Calculated properties

With r2SCAN meta-GGA, we obtain for potassium tetrafluorobromate in I4/mcm an ε(0) of 5.5. Calculations on the calcium titanium oxide CaTi2O5 in Cmcm with r2SCAN meta-GGA yield an ε(0) of 8.8. With r2SCAN and r2SCAN+rVV10, we obtain for Nb(AsF6)F4 in P-1 an ε(0) of 5.1. With r2SCAN+U and HSE06, we obtain for Ni2V2O7 in C2/m an ε(0) of 37.0. Calculations on CaGa2As2O7 in R32 with r2SCAN meta-GGA yield an ε(0) of 9.5. Calculations on the sodium chromium fluoride Na2CrF4 in P2_1/c with r2SCAN+U and HSE06 yield an ε(0) of 6.0. With r2SCAN and r2SCAN+rVV10, we obtain for the magnesium mercury selenide MgHg2Se3 in Imm2 an ε(0) of 15.8. Calculations on ErCrO3 in Pnma with r2SCAN+U and HSE06 yield an ε(0) of 15.4. In experiments on ErCrO3 (Pnma), the static permittivity is 23 (polycrystal, impedance spectroscopy). With r2SCAN meta-GGA, we obtain for the magnesium zinc chromium nitride MgZn2CrN4 in Pmn2_1 an ε(0) of 15.2. Calculations on Sr3Co2O5Cl2 in Imm2 with r2SCAN+U and HSE06 yield an ε(0) of 19.9. Calculations on the copper gallium aluminum telluride Cu2GaAlTe4 in I-4 with r2SCAN and r2SCAN+rVV10 yield an ε(0) of 11.6. Calculations on YNiSb in F-43m with r2SCAN meta-GGA yield an ε(0) of 19.7.